Compound & Space group & Functional & Atomic volume [Å³/atom] & lab value \\
\hline
SrMnInCl5 & C2/c & r²SCAN+U+rVV10 & 31.1 & - \\
Li2Ba2Pb7(P4O13)2(P2O7)2 & P-1 & r²SCAN & 13.9 & volume = 13.95 Å³/atom (296 K, diffraction) \\
TiCoPdAl & F-43m & r²SCAN & 13.9 & - \\
SnRb2I3Br & Immm & r²SCAN+rVV10 & 45.8 & - \\
InHgTlF2 & P2_1/m & r²SCAN+rVV10 & 22.2 & - \\
C14H12Cl3N5Os & C2/c & r²SCAN+rVV10 & 11.3 & - \\
YAgKBr5 & C2/c & r²SCAN+rVV10 & 33.1 & - \\
CsCdPuS3 & Cmcm & r²SCAN+rVV10 & 29.1 & - \\